Within r2SCAN+rVV10, CuMoO4 (space group P21/m) is found to have an atomic volume of 12.8 A^3/atom. In the lab, CuMoO4 (P-1) shows a volume of 11.13 Å³/atom (diffraction).
Within r2SCAN meta-GGA, Mn8Co13Sb8 (space group I-4m2) is found to have an atomic volume of 14.2 A^3/atom.
Rb3Ca2TaO6 (space group C2/m) was studied in r2SCAN meta-GGA, where its atomic volume equals 16.0 A^3/atom.
Within r2SCAN+U, Ni21OsO22 (space group P-1) is found to have an atomic volume of 9.2 A^3/atom.
Pt14CuGe (space group P2) was studied in r2SCAN meta-GGA, where its atomic volume equals 15.1 A^3/atom.
Within r2SCAN meta-GGA, Pr3AsO6 (space group Pc) (spin polarization neglected) is found to have an atomic volume of 16.0 A^3/atom.
Within HSE06+D3, GaSeBr (space group R3m) is found to have an atomic volume of 26.5 A^3/atom.
Within r2SCAN meta-GGA, Mg5Rh2Pd (space group P4mm) is found to have an atomic volume of 16.5 A^3/atom.
spinel Co2SiO4 was studied in r2SCAN+U, where its atomic volume equals 9.7 A^3/atom. Experimentally, Co2SiO4 (Pnma) has a volume of 10.62 Å³/atom (diffraction).
Within r2SCAN+rVV10, ordered Cu3Te1.5S0.5 (space group R3c) is found to have an atomic volume of 18.6 A^3/atom.
Within r2SCAN meta-GGA, Ni2Sn (space group P4/nmm) is found to have an atomic volume of 14.2 A^3/atom.
Na2Y3AgTe6 (space group C2/m) was studied in r2SCAN+rVV10, where its atomic volume equals 30.2 A^3/atom.
Within r2SCAN meta-GGA, NaSr4SnSe2S2 (space group Pmmn) is found to have an atomic volume of 29.6 A^3/atom.
Cr5Al8 (space group I4/m) was studied in r2SCAN meta-GGA, where its atomic volume equals 14.8 A^3/atom. In experiments on Cr5Al8 (R3m), the volume is 14.25 Å³/atom (diffraction).
ScMo3N6 (space group P63/mcm) was studied in r2SCAN meta-GGA, where its atomic volume equals 10.2 A^3/atom.
Sr5CaCu12Si6Se24 (space group C2) was studied in r2SCANh, where its atomic volume equals 23.3 A^3/atom.